DFT results

LDA (VWN) run on sodium zinc germanide (Na2ZnGe) (space group F-43m, cubic) finished: DOS within ~0.2 eV of EF = 0.088 states/eV per atom
PBEsol run on Sr2PdS3 (space group Immm) finished: average volume per atom = 23 A^3/atom
PBEsol run on Heusler HfPd2Al (space group Fm-3m), at 8 GPa finished: DOS within ~0.2 eV of EF = 0.570 states/eV per atom, avg. Fermi velocity vF = 4.665 10⁵ m/s
PBEsol run on zirconium cobalt phosphide (ZrCoP) (space group F-43m, cubic) finished: stiffness matrix element C44 = 81.59 GPa, Poisson's ratio from the Hill-averaged bulk and shear moduli = 0.291, polycrystalline longitudinal elastic wave velocity vl = 6.716 km s⁻¹, polycrystalline transverse sound velocity = 3.648 km s⁻¹, θD from the mean sound velocity = 491.9 K
r2SCAN run on zinc-blende GaAs, under 4 GPa finished: average volume per atom = 22 A^3/atom; vs experiment: GaAs (F-43m) at ambient pressure: volume 22.59 Å³/atom (diffraction)
r2SCAN run on fluorite-type CoSi2 (space group Fm-3m), +1.5% uniaxial strain along [001] (remark: without LO-TO splitting) finished: maximum zone-center phonon frequency (no LO-TO splitting) = 346 cm^-1
PET-MAD-S 1.6 (machine-learned potential) run on potassium telluride (K2Te) (space group Fm-3m, cubic), -2% isotropic strain within the (001) plane finished: E(ε) − E(0) = 3.248 meV/atom, mean in-plane stress σ∥ (positive = tensile) = -0.575 GPa
PBE run on Sr4Se3S (space group Pm-3m) (remark: doubtful: it includes the strain energy of another functional's geometry) finished: formation energy = -2.0 eV/atom
r2SCAN run on barium aluminum germanide (BaAlGe) (space group P-6m2, hexagonal) finished: DOS within ~0.2 eV of EF = 0.479 states/eV per atom, avg. Fermi velocity vF = 4.863 10⁵ m/s, G_VRH = 37.66 GPa, E_VRH = 89.44 GPa, stiffness matrix element C11 = 111.0 GPa, stiffness matrix element C12 = 27.47 GPa
PBEsol run on hexagonal HfB2, under 5 GPa finished: relative volume change = -1.813 %
r2SCAN run on hcp Cd (remark: doubtful: it relaxed to a cell whose proportions differ from the given one's by over 8%) finished: average volume per atom = 22 A^3/atom; vs experiment: volume 21.59 Å³/atom (diffraction)
revPBE run on zinc telluride (ZnTe) (space group F-43m, cubic), +1.6% isotropic strain within the (001) plane finished: average volume per atom = 31 A^3/atom; vs experiment: unstrained ZnTe (F-43m): volume 28.22 Å³/atom (diffraction)
PBEsol run on NaAsCO (space group R3m, rhombohedral) finished: formation energy = -0.3 eV/atom
LDA (VWN) run on tin arsenide (SnAs) (space group I4mm, tetragonal) finished: DOS within ~0.2 eV of EF = 0.273 states/eV per atom, avg. Fermi velocity vF = 13.12 10⁵ m/s
GLLB-SC run on hexagonal LiO (space group P63/mmc, hexagonal) (remark: doubtful) finished: mh* (harmonic average over directions) = 3.444 m_e
LDA run on D022 VAl3, under 3 GPa finished: average volume per atom = 14 A^3/atom
PET-OMAD-S (machine-learned potential) run on ordered Cd0.5Hg0.5Te (space group P-4m2, tetragonal) finished: polycrystalline transverse sound velocity = 1.277 km s⁻¹, θD from the mean sound velocity = 131.7 K
PBEsol run on indium scandium nitride (InSc2N3) (space group P3m1, trigonal) finished: G_VRH = 45.86 GPa, E_VRH = 124.4 GPa, stiffness matrix element C11 = 228.9 GPa, stiffness matrix element C12 = 115.4 GPa, stiffness matrix element C13 = 94.80 GPa
PBEsol run on antifluorite Rb2Te (space group Fm-3m) finished: G_VRH = 5.68 GPa, E_VRH = 14.84 GPa, stiffness matrix element C11 = 21.09 GPa, stiffness matrix element C12 = 8.58 GPa, stiffness matrix element C44 = 5.33 GPa
GFN1-xTB (tight binding) run on Cu (space group Fm-3m), +1.5% biaxial strain in the (001) plane finished: average volume per atom = 14 A^3/atom; vs experiment: unstrained Cu (Fm-3m): volume 11.83 Å³/atom (diffraction)
PBEsol run on TiSiC2 (space group R3m, rhombohedral), +0.75% isotropic strain within the (0001) plane finished: G_VRH = 68.20 GPa, E_VRH = 181.8 GPa, stiffness matrix element C11 = 335.8 GPa, stiffness matrix element C12 = 104.1 GPa, stiffness matrix element C13 = 98.96 GPa
PBEsol run on Be8Se5S3 (space group I-4m2) finished: average volume per atom = 16 A^3/atom
PET-OMAD-S (machine-learned potential) run on ordered BaAl0.5Ga0.5SiH (space group Cm, monoclinic) finished: G_VRH = 36.55 GPa, E_VRH = 87.81 GPa, Γ-point frequency of the computational cell's topmost phonon branch = 1238 cm^-1, mixing enthalpy with respect to P3m1 BaGaSiH and P3m1 BaAlSiH = 0.408 meV/atom, Poisson's ratio from the Hill-averaged bulk and shear moduli = 0.201, polycrystalline longitudinal elastic wave velocity vl = 4.701 km s⁻¹
PET-MAD-S 1.6 (machine-learned potential) run on magnesium beryllium nitride (MgBe2N2) (space group P-3m1, trigonal) finished: average volume per atom = 8 A^3/atom; vs experiment: volume 7.70 Å³/atom (diffraction)